Computed values

## sodium silver gallium selenide (NaAgGa₂Se₄) in I4̄2m
MACE-MPA-0 (machine-learned potential) results
bulk modulus: 39 GPa

## TiAl2 in I41/amd, -0.8% biaxial strain in the (100) plane
DFT (r2SCAN) results
density of states within about 0.4 eV of the Fermi level: 0.411 states/eV per atom
energy relative to the unstrained cell: 1.723 meV/atom
mean in-plane stress, positive in tension: -1.997 GPa

## chromium tungsten nitride (CrWN₂) in Pmm2, biaxially strained by -1.6% in the (001) plane
r2SCAN+rVV10 results
density of states within about 0.2 eV of the Fermi level: 0.606 states/eV per atom
mean Fermi velocity: 3.356 10⁵ m/s

## potassium cadmium germanide (K₂CdGe) in Cmcm, under 3 GPa pressure
hybrid DFT (HSE06) results
longest distance from K to its first shell of neighbours: 4.258 Å
change in volume: -12.67 %

## K₂MnCl₄Br₂ in I4/mmm, +1.2% uniaxial deformation along [001]
DFT (PBEsol) results
mean transverse strain: -0.393 %

## CO2 in P42/mnm, at 4 GPa
PBEsol+D3 results
remark: without LO-TO splitting
highest zone-center phonon: 2346 cm⁻¹
experiment: CO2 (alpha-CO2 (cubic), Pa-3): highest zone-centre phonon 2344 cm⁻¹ (film, 65 K, infrared transmission spectroscopy)

## intermetallic LaPtNiIn₂ in P4/nmm
DFT (PBEsol) results
remark: doubtful
density of states within about 0.2 eV of the Fermi level: 0.752 states/eV per atom

## intermetallic WNi₅PtCu₅ in Cm, under 10 GPa pressure
DFT (r2SCAN) results
longest distance from Pt to its first shell of neighbours: 2.601 Å
change in volume: -4.225 %

## yttrium indium bismuth telluride (YIn₂BiTe₄) in P2/m
PET-OMat-S (machine-learned potential) results
volume: 35 Å³ per atom

## orthorhombic barium silicide, biaxially strained by +3.6% in the (100) plane
hybrid DFT (HSE06) results
calculated band gap: 1.3 eV
experiment: unstrained BaSi2 (Pnma): band gap 1.24 eV (diffuse reflectance)

## sodium molybdenum thallium fluoride (NaMoTl₂F₆) in Fm3̄m
hybrid DFT (HSE06) results
calculated band gap: 2.8 eV

## CuZnHgBS4 in I-4
hybrid DFT (HSE06) results
calculated band gap: 1.9 eV

## magnesium copper phosphide (MgCuP) in P4/nmm
RPA@r2SCAN results
formation energy: -0.5 eV per atom

## ScAl2Ga2N5 in I-4m2, -0.5% biaxial strain in the (001) plane
hybrid DFT (HSE06) results
lattice constant a: 3.176 Å
lattice constant c: 22.79 Å
density: 4.456 g/cm³
mean distance to the nearest neighbour: 1.934 Å
shortest distance from Sc to its first shell of neighbours: 2.066 Å
longest distance from Sc to its first shell of neighbours: 2.066 Å

## manganese arsenide (Mn₃As) in Pm3̄n
DFT (LDA) results
remark: doubtful: it includes the strain energy of another functional's geometry
formation energy: 0.0 eV per atom

## tin platinum sulfide (SnPt₄S₁₀) in C2/m
r2SCAN+D3(BJ) results
lattice constant a: 21.37 Å
lattice constant b: 3.569 Å
lattice constant c: 8.212 Å
density: 6.816 g/cm³
mean distance to the nearest neighbour: 2.398 Å
β of the conventional cell: 108.4 °

## intermetallic Co₂Pt in C2/m, FM spin arrangement
DFT (PBEsol) results
lattice constant a: 8.111 Å
lattice constant b: 3.659 Å
lattice constant c: 5.150 Å
density: 14.31 g/cm³
mean distance to the nearest neighbour: 2.525 Å
β of the conventional cell: 108.2 °

## manganese scandium antimonide (MnScSb₂) in P3̄m1
DFT (PBEsol) results
volume: 22 Å³ per atom

## molybdenum mononitride in P6₃/mmc, +2.4% [11̄00] uniaxial strain, lateral dimensions fixed
r2SCAN+SOC results
calculated band gap: 0.0 eV
experiment: unstrained MoN (phase not stated): band gap 0 eV (a metal, no gap)

## Ag₂InSbSe₄ in Cccm
hybrid DFT (HSE06) results
remark: doubtful: it includes the strain energy of another functional's geometry
energy relative to the I-4m2 order: -10.44 meV/atom

## AlTa2W5 in Pm
hybrid DFT (HSE06) results
density of states within about 0.2 eV of the Fermi level: 0.447 states/eV per atom

## Ag2HgBr2I2 in P1
DFT (PBEsol) results
remark: doubtful
mean electronic relative permittivity: 5.501
long-wavelength refractive index (mean over directions): 2.345

## intermetallic MnAl₆ in Cmcm, -1.6% uniaxial deformation along [010]
DFT (PBEsol) results
volume: 15 Å³ per atom

## CrNi₅C₂N₂ in Cm, under 6 GPa pressure
DFT (PBEsol) results
volume: 8 Å³ per atom

## intermetallic WOs₂Ni in P4/mmm
hybrid DFT (HSE06) results
density of states within about 0.2 eV of the Fermi level: 0.294 states/eV per atom
mean Fermi velocity: 8.588 10⁵ m/s

## intermetallic Ta₈V in I4/mmm
DFT (r2SCAN) results
volume: 18 Å³ per atom

## HgMg₄Se₂Te₃ in R3m
DFT (r2SCAN) results
hole mass (harmonic mean over directions): 0.290 m_e

## CdGeBr4 in C2/m
rev-vdW-DF2 results
remark: without LO-TO splitting
highest zone-center phonon: 181 cm⁻¹

## strontium platinum germanide (SrPtGe₂) in R3̄m
DFT (LDA) results
remark: doubtful: it includes the strain energy of another functional's geometry
formation energy: -0.7 eV per atom

## γ-MoC in P-6m2, -0.75% biaxial strain in the (0001) plane
DFT (LDA) results
density of states within about 0.2 eV of the Fermi level: 0.205 states/eV per atom
mean Fermi velocity: 5.812 10⁵ m/s
energy relative to the unstrained cell: 3.224 meV/atom
mean in-plane stress, positive in tension: -6.560 GPa

## C₄H₄O₂ in P2₁
DFT (LDA) results
calculated smallest direct gap: 3.462 eV

## CuAlOSe in P4/nmm
rev-vdW-DF2 results
volume: 14 Å³ per atom